Within PBEsol, Al3In3PAs5 in #8 is found to have an average volume per atom of 24.9 Å³ per atom.
ordered Mn3Al0.5Ga0.5C in #225 (AFM, alternating (111) planes) was studied in optB88-vdW (remark: doubtful: it includes the strain energy of another functional's geometry), where its energy relative to the FM-initialized state equals 8.68 meV per Mn atom.
Within PBE+D3(BJ), Al6N5P in #156 is found to have a ΔEf of -1.18 eV atom⁻¹.
As measured, BiLiO3 (Pccn) has an optical gap of 1.7 eV (diffuse reflectance). Within PBE0@PBE, BiLiO3 in #167 is found to have a calculated Eg of 2.18 eV.
Within SevenNet-0 (machine-learned potential), GaB3As4 in #25 is found to have an average volume per atom of 15.8 Å³ per atom.
Within r²SCAN, W3Ta3N4 in #99 (+1.5% uniaxial deformation along [001]) is found to have an average volume per atom of 11.8 Å³ per atom.
ordered Ga0.75Al0.25P0.25Sb0.75 in #8 was studied in PBE, where its calculated density equals 4.763 g/cm3, its average nearest-neighbor distance equals 2.538 Å, its a equals 14.14 Å, its cell parameter along the b axis equals 4.278 Å, its c-axis length equals 7.403 Å and its conventional unit-cell parameter β equals 100.1 °.
Within PET-OMAD-S (machine-learned potential), Cs2Se in P63/mmc is found to have an average volume per atom of 39.1 Å³ per atom.
Within MACE-MPA-0 (machine-learned potential), Al2AsSb in P-4m2 (+1% biaxial strain in the (001) plane) is found to have an average volume per atom of 26.6 Å³ per atom.
Sn2In2Ag2Au3 in #44 ((100) biaxial strain, ε = -2.25%) was studied in PBE, where its a equals 4.731 Å, its cell parameter along the b axis equals 4.580 Å, its c-axis length equals 19.40 Å, its calculated density equals 10.06 g/cm3, its average nearest-neighbor distance equals 2.801 Å and its d_min(Au–first shell) equals 2.787 Å.
HfZr3O8 in P-4m2 (+2.4% uniaxial strain along [001]) was studied in PBEsol, where its orientationally averaged effective hole mass (harmonic average) equals 1.287 m₀.
Within HSE06, ReSTe in #216 is found to have a calculated minimum direct band gap of 1.156 eV.
W2Hf3Si3 in #193 was studied in optB88-vdW (remark: doubtful: it includes the strain energy of another functional's geometry), where its ΔEf equals -0.53 eV atom⁻¹.
Within PBE, Nb2O5 in #10 (remark: doubtful: it includes the strain energy of another functional's geometry) is found to have a relative total energy (Pmmn phase taken as zero) of 25.39 meV per atom.
Ag2I3 in #167 was studied in LAK, where its density of states within about 0.2 eV of the Fermi energy equals 1.067 states/eV per atom.
Within PBEsol, NiCoSi4 in #166 is found to have an average volume per atom of 12.6 Å³ per atom.
Within PBE+SOC, cubic perovskite CaMoO3 in Pm-3m is found to have a density of states within about 0.2 eV of the Fermi energy of 0.368 states/eV per atom.
Experiment gives ZrSiO4 (I41/amd) a volume of 10.93 Å³/atom (diffraction). ZrSiO4 in P21/m was studied in PBEsol, where its average volume per atom equals 10.7 Å³ per atom.
When unstrained AlYO3 (orthorhombic perovskite, Pnma) is measured, the density is 5.35 g/cm³. AlYO3 in #167 ((0001) biaxial strain, ε = +1.5%) was studied in PBEsol, where its a equals 5.335 Å, its c-axis length equals 12.50 Å, its calculated density equals 5.297 g/cm3, its average nearest-neighbor distance equals 1.975 Å, its d_min(Al–first shell) equals 1.906 Å and its maximum first-shell bond length around aluminum equals 1.906 Å.
Within PBEsol, Ti2PbBaO6 in #6 (-1.5% (001) biaxial strain, out-of-plane dimension fixed) is found to have an average nearest-neighbor distance of 2.032 Å, a d_min(Pb–first shell) of 2.499 Å and a maximum first-shell bond length around lead of 2.633 Å.
Within LDA, Ba2BiTaO6 in I4/m is found to have a calculated density of 8.371 g/cm3, an average nearest-neighbor distance of 2.156 Å, an a of 5.928 Å and a c-axis length of 8.585 Å.
Experiment gives PdCo (Fm-3m) at ambient pressure a saturation moment per atom of 1.16 μB (extrapolated to 0 K and infinite field, magnetic induction). PdCo in #166 (pressure: 4.5 GPa) was studied in r²SCAN, where its net magnetic moment μ equals 1.10 μ_B/atom.
CuBr2 in #164 was studied in HSE06, where its calculated Eg equals 0.00 eV.
PbGe7 in #156 (ε = +3.6% along [1-100], all other strain components zero) was studied in PBE, where its density of states within about 0.2 eV of the Fermi energy equals 0.148 states/eV per atom and its uniaxial stress (+ tensile, − compressive) equals 3.155 GPa.
ordered Ba0.5Sr0.5Hf0.5Zr0.5O3 in #216 ((001) biaxial strain, ε = -2%) was studied in PBE, where its E_strained − E_unstrained equals 14.28 meV per atom and its mean biaxial stress (tension positive) equals -7.919 GPa.
When Na2CO3 (C2/m) is measured, a = 8.905, b = 5.237, c = 6.045 Å (on the paper's own axes). When unstrained Na2CO3 (C2/m) is measured, the density is 2.53 g/cm³ (specific gravity). Within r²SCAN, Na2CO3 in #12 ((010) biaxial strain, ε = -1%) is found to have an a of 8.709 Å, a cell parameter along the b axis of 5.307 Å, a c-axis length of 5.867 Å, a calculated density of 2.668 g/cm3, an average nearest-neighbor distance of 1.653 Å and a d_min(Na–first shell) of 2.257 Å.
Within PBE, Na2H4NiSe2O10 in #2 is found to have a net magnetic moment μ of 0.11 μ_B/atom.
Experiment gives Si0.5Ge0.5 (alloy, amorphous) an optical gap of 1.43 eV (film, hydrogenated a-Si,Ge:H, about 50 at.% Ge, magnetron sputtered, Tauc plot). ordered Si0.5Ge0.5 in #6 (ε = +1.6% along [010], all other strain components zero) was studied in HSE06@PBE, where its calculated Eg equals 0.69 eV.
Experimentally, unstrained BiSe (Fm-3m) has a volume of 26.87 Å³/atom (diffraction). nevskite (BiSe) in P-3m1 (+0.5% biaxial strain in the (0001) plane) was studied in r2SCAN+D3(BJ), where its average volume per atom equals 30.1 Å³ per atom.
Measurements on Hf (P63/mmc) find a bulk modulus of 109 GPa. Within r²SCAN, hcp Hf in #194 is found to have a compression modulus of 114 GPa.
Within HSE06@PBE, ordered Mg1.5Cd0.5NI in #35 (+2.4% uniaxial deformation along [010]) (remark: doubtful: the step to a band edge, which was taken from another method's bands, may not hold here) is found to have a calculated Eg of 1.56 eV.
Within PBEsol, MnMgOSe in #6 ((010) biaxial strain, ε = +2%) is found to have a calculated Eg of 0.00 eV.